Crystal	Symmetry	Case	observed	Method	Remark	Result
double perovskite MgLa2GeO6	-	-1% biaxial strain in the (0001) plane	-	PBEsol	-	V/N 11.5 Å³ per atom
low-temperature monoclinic BaBiO3	P21/c	+3% biaxial strain in the (001) plane	unstrained BaBiO3 (P21/c): volume = 16.36 Å³/atom (diffraction)	r2SCAN	-	V/N 17.3 Å³ per atom
Hf2Zr2S7Se	P3m1, #156	-1% uniaxial strain along [0001]	-	mTASK	-	CBM effective mass 0.71 m_e
blue gold (AuIn2)	-	-	volume = 22.91 Å³/atom (diffraction)	AM05	-	V/N 23.2 Å³ per atom
Ag4AuSnSb2	P-4m2, #115	-	-	HSE06	-	DOS within ~0.2 eV of E_F 0.245 states/eV per atom
Ti5Zn3	Cmmm	-	-	PBEsol	-	computed E_g 0.00 eV
AlGaN2	P3m1, #156	-	-	AM05	-	computed direct band gap 2.850 eV
Sc6WO12	R-3, #148	+2% uniaxial strain along [1-100], other dimensions held	-	r2SCAN	doubtful	CBM effective mass 4.72 m_e
MgBe3Se4	P-43m, #215	-	-	PBEsol	-	hole effective mass m_h* harmonically averaged over directions 0.428 m_e; Voigt–Reuss–Hill shear modulus 34.29 GPa; VRH-averaged elastic modulus E 88.34 GPa; stiffness matrix element C11 103.0 GPa; stiffness matrix element C12 52.68 GPa
RbMgLiTe2	I-4m2	-	-	PET-MAD-S 1.6 (machine-learned potential)	-	stiffness matrix element C44 6.39 GPa; Voigt-Reuss-Hill Poisson ratio ν_VRH 0.267; polycrystalline longitudinal sound velocity 2.930 km/s; speed of sound (shear waves, polycrystal) 1.651 km/s; elastic-constant Debye temperature T_D 172.1 K
Nb5Ni2	I4/mmm, #139	on the lattice of Nb5Pd2	-	HSE06	-	computed E_g 0.00 eV
MoReS2Te2	Cm, #8	+2.4% shear strain between [001] and [010]	-	r2SCAN	-	DOS within ~0.4 eV of E_F 0.235 states/eV per atom
C8H10	Pbca, #61	-4.5% biaxial strain in the (100) plane	-	HSE06+D3	-	computed direct band gap 7.080 eV
MnNi8Pt2Pd	Amm2, #38	-	-	MACE-MPA-0 (machine-learned potential)	without LO-TO splitting	highest Γ-point phonon frequency 245 cm-1
SrMoO3	Imma	-0.8% biaxial strain in the (001) plane	-	HSE03	doubtful	computed E_g 0.00 eV
LaCN2Cl	P21/m, #11	-2.4% biaxial strain in the (001) plane	unstrained LaCN2Cl (P21/m): volume = 15.92 Å³/atom (diffraction)	PBEsol	-	V/N 15.1 Å³ per atom
Fe3Ni2	P-3m1, #164	-	Fe0.6Ni0.4 (alloy, Fm-3m): ordered moment = 2.44 μB (polycrystal, for Fe, 298 K, disordered, neutron scattering)	mBEEF	-	DOS within ~0.2 eV of E_F 0.640 states/eV per atom; spin polarization P close to the Fermi level -57.48 %; maximum local spin moment 3.083 μB
MgNa2SnS4	I-4, #82	-	-	r2SCAN	-	low-frequency dielectric constant 6.9
SnGe4S3Te2	R3m, #160	+2.4% biaxial strain in the (0001) plane	-	r2SCAN	doubtful	hole effective mass m_h* harmonically averaged over directions 0.177 m_e
Nb5Zn	P4/mmm, #123	-	-	LDA	doubtful: it includes the strain energy of another functional's geometry	formation energy from the elements 0.08 eV atom⁻¹
La2Pd4GaAl3	P-4m2	-2.4% uniaxial strain along [001]	-	HSE06	-	DOS within ~0.2 eV of E_F 0.450 states/eV per atom; uniaxial normal stress (compression negative) -2.072 GPa
InGaP2	P3m1, #156	+0.75% biaxial strain in the (0001) plane	InGaP2 (alloy, F-43m): electron mass = 0.092 m_e (film, optically detected cyclotron resonance)	r2SCAN	-	CBM effective mass 0.12 m_e
C20H14N4	P-1, #2	at 3 GPa	-	CAM-B3LYP	-	computed E_g 5.16 eV
Ag6Cu	R-3, #148	-	-	r2SCAN	-	V/N 16.5 Å³ per atom
BaCoZnAl	R3m, #160	+4.5% biaxial strain in the (11-20) plane, other dimensions held	-	LDA	-	DOS within ~0.2 eV of E_F 0.829 states/eV per atom; average electron speed at the Fermi level 3.121 10⁵ m/s
Al2SSe2	I41md, #109	-	-	HSE06	-	CBM effective mass 0.41 m_e
Co2CuAl3	P4/mmm, #123	+1.5% biaxial strain in the (100) plane	-	r2SCAN	-	DOS within ~0.2 eV of E_F 0.388 states/eV per atom; strain energy E_s 4.790 meV atom⁻¹; average in-plane stress (tensile positive) 4.242 GPa
CsRb2AsO4	I-42m, #121	-	-	r2SCAN	doubtful	hole effective mass m_h* harmonically averaged over directions 4.123 m_e
Ni2Pd2SbAs	P4mm, #99	-	-	SevenNet-l3i5 (machine-learned potential)	-	formation energy from the elements -0.36 eV atom⁻¹
HgMoO4	P2/c, #13	-	HgMoO4 (C2/c): volume = 13.58 Å³/atom (diffraction)	WC	-	V/N 12.8 Å³ per atom
MnZnGa4O8	F-43m, #216	-	-	PBEsol	-	CBM effective mass 0.21 m_e
TbPtC2	Amm2, #38	-	-	PBEsol+U	-	DOS within ~0.2 eV of E_F 0.307 states/eV per atom; average electron speed at the Fermi level 3.843 10⁵ m/s; spin polarization P close to the Fermi level 33.52 %; maximum local spin moment 5.949 μB